DFT results

PBEsol run on Ni1 Pt2 Si3 Ti3 (space group #156), uniaxial [11-20] strain of -1% finished: calculated minimum vertical band gap = 1.258 eV
r2SCAN run on Ag1 Al3 Cd4 (space group #123) finished: near-Fermi-level density of states (DOS, window half-width ≈ 0.2 eV) = 0.334 states/eV per atom
SevenNet-l3i5 (machine-learned potential) run on Ge1 Sb2 Se2 Te2 (space group #166) finished: volume per atom = 28.1 Å^3/atom
PBEsol run on Al6 Co2 Ir3 Ni1 (space group #6) finished: net magnetic moment μ = 0.02 μ_B/atom
MACE-MPA-0 (machine-learned potential) run on Al2 C1 La2 Mn2 (space group #12) (remark: without LO-TO splitting) finished: highest Γ-point phonon frequency = 647 cm-1
r2SCAN run on ScNiBi2 (space group P4/nmm), at 1.5 GPa finished: volumetric strain = -1.943 %
r2SCAN run on Ga2NAs (space group R3m), +0.8% biaxial strain in the (0001) plane finished: lattice strain perpendicular to the (0001) planes = -0.412 %
SevenNet-0 (machine-learned potential) run on ordered LaLiHf0.5Zr0.5Pt2 (space group #21) finished: volume per atom = 21.3 Å^3/atom
HSE06+D3 run on Sc1 Se3 Si1 (space group #148), (0001) biaxial strain, ε∥ = +4.5%, ε⊥ = 0 finished: mean NN distance = 2.392 angstrom, shortest Se–X distance (X in the first shell) = 2.310 angstrom, longest Se bond length in the first coordination shell = 2.310 angstrom
rev-vdW-DF2 run on LiGaSe2 (space group P4/nmm), Pccm order with 0% unlike pairs finished: calculated band gap = 0.00 eV; vs experiment: LiGaSe2 (Pna21): band gap 3.65 eV (single crystal, 298 K)
PBEsol run on Ge1 N4 Sc2 Zn1 (space group #121) finished: c13 = 131.1 GPa, c33 = 204.3 GPa, c44 = 57.11 GPa, Poisson's ratio from the Hill-averaged bulk and shear moduli = 0.358, polycrystalline longitudinal sound velocity = 6.903 km/s, vt (polycrystal) = 3.247 km/s
LDA run on CaCrO2 (space group P4/mmm) (remark: not the ground state; doubtful) finished: spin polarization P close to the Fermi level = 52.67 %
HSE03 run on S (space group #14), biaxially strained by -1.2% in the (100) plane finished: calculated minimum vertical band gap = 3.118 eV
MACE-MPA-0 (machine-learned potential) run on Ca2 Nb2 O7 (space group #12) (remark: without LO-TO splitting) finished: highest Γ-point phonon frequency = 769 cm-1
LDA run on CH4N2O (space group #129) finished: calculated minimum vertical band gap = 5.182 eV
r2SCAN run on CsCl-type LuZn, (001) biaxial strain, ε∥ = -2.4%, ε⊥ = 0 finished: near-Fermi-level density of states (DOS, window half-width ≈ 0.2 eV) = 0.657 states/eV per atom, mean Fermi velocity ⟨vF⟩ = 4.922 10⁵ m/s, elastic strain energy = 13.04 meV atom⁻¹, avg. in-plane stress (+ = tension) = -4.309 GPa
PBEsol run on K2RuO2F4 (space group C2/m) finished: E_form = -1.98 eV atom⁻¹
PBEsol run on ordered Ga0.5Al0.5As (space group #12) finished: vt (polycrystal) = 2.940 km/s, Debye temperature from elastic wave velocities = 340.2 K
r2SCAN run on Cr3 Nb7 (space group #12) finished: theoretical density = 8.344 g/cm³, mean NN distance = 2.637 angstrom, unit-cell edge length a = 13.00 angstrom, b-axis length = 4.579 angstrom, length of lattice vector c = 5.428 angstrom, lattice angle β of the conventional cell = 96.61 °
HISS run on C3H3BrN2O3 (space group #11), biaxially strained by -0.5% in the (001) plane (remark: doubtful) finished: directional harmonic mean hole mass ⟨1/mh*⟩⁻¹ = 2.589 m0
PBEsol run on C1 Ca2 Ni6 Sn1 (space group #166) finished: volume per atom = 14.7 Å^3/atom
LDA run on L12 TiCo3, biaxially strained by +1.5% in the (110) plane (remark: doubtful) finished: volume per atom = 10.9 Å^3/atom; vs experiment: unstrained TiCo3 (Pm-3m): volume 11.80 Å³/atom (diffraction)
HLE17 run on O5 Si1 Y2 (space group #62) finished: calculated band gap = 5.42 eV; vs experiment: O5 Si1 Y2 (C2/c): optical gap 6.69 eV (8 K)
BEEF-vdW run on Ir1 V5 (space group #65) finished: near-Fermi-level density of states (DOS, window half-width ≈ 0.2 eV) = 0.832 states/eV per atom